Calculated properties

PbMg2SeTe2 (space group Cm)
functional: DFT-r2SCAN
mean atomic volume: 34.3 Å^3/atom

MoVS$_{4}$ (space group No. 187)
functional: DFT (LDA)
D(E) averaged from about 0.2 eV below to about 0.2 eV above E$_{F}$: 0.519 states/eV per atom
largest on-site spin moment: 0.000 μB

Ga$_{6}$N$_{5}$P (space group No. 156)
functional: PET-OMAD-S (machine-learned potential)
lowest q = 0 optical phonon frequency ν$_{opt}$ (minus sign if imaginary): 61.31 1/cm

Al$_{4}$TeSe$_{2}$S (space group No. 156), lattice parameters set to Ga$_{4}$TeSe$_{2}$S values
functional: PBE+D3(BJ)
electron effective mass: 0.43 m0

Mn$_{4}$CrSbO$_{8}$ (space group No. 5)
functional: PBE+U
magnetization M: 0.00 Bohr magnetons per atom

CuH$_{2}$ (space group No. 136)
functional: DFT (LDA)
crystal density: 5.242 g/cm^3
average nearest-neighbor distance ⟨d$_{NN}$⟩: 1.677 Å
lattice parameter along the a axis: 4.167 Å
c lattice constant: 2.392 Å
average nearest-neighbor distance at the 6-coordinate Cu site: 1.708 Å

SnSi$_{2}$Ge$_{3}$ (space group No. 44), -0.5% uniaxial strain parallel to [001]
functional: HSE06@PBE
theoretical VBM–CBM gap: 0.80 eV

HfMoO5 (space group I4mm)
functional: DFT-PBE
mean atomic volume: 19.3 Å^3/atom

LiAg$_{2}$Cd (space group No. 225)
functional: DFT-r2SCAN
mean atomic volume: 17.4 Å^3/atom

Pb$_{3}$Zr$_{2}$TiO$_{9}$ (space group No. 38), under an applied pressure of 6 GPa
functional: DFT-r2SCAN
m$_{h}$* (harmonic average over directions): 0.538 m0

ordered Si$_{0.25}$Ge$_{0.75}$O$_{2}$ (space group No. 5), +3% uniaxial strain parallel to [100]
functional: PBE0
theoretical VBM–CBM gap: 6.44 eV

disodium oxide (space group No. 224)
functional: PET-OMat-S (machine-learned potential)
bulk modulus B$_{0}$: 26 GPa
observed: Na2O (Fm-3m): bulk modulus 55.6 GPa (synchrotron powder X-ray diffraction in a diamond anvil cell)

Zn$_{3}$STe$_{2}$ (space group No. 164)
functional: PET-OMAD-S (machine-learned potential)
lowest q = 0 optical phonon frequency ν$_{opt}$ (minus sign if imaginary): -56.98 1/cm

LaBi$_{2}$ (space group No. 65)
functional: DFT-PBE
D(E) averaged from about 0.2 eV below to about 0.2 eV above E$_{F}$: 0.528 states/eV per atom

In$_{2}$GaAl$_{3}$N$_{6}$ (space group No. 8), -1.6% uniaxial strain parallel to [010]
functional: DFT-PBEsol
first-shell In bond distance (max.): 2.164 Å
mean transverse strain ε$_{trans}$: 0.419 %

rock-salt SiC (space group Fm-3m), +1% biaxial strain in the (001) plane
functional: WC
D(E) averaged from about 0.2 eV below to about 0.2 eV above E$_{F}$: 0.148 states/eV per atom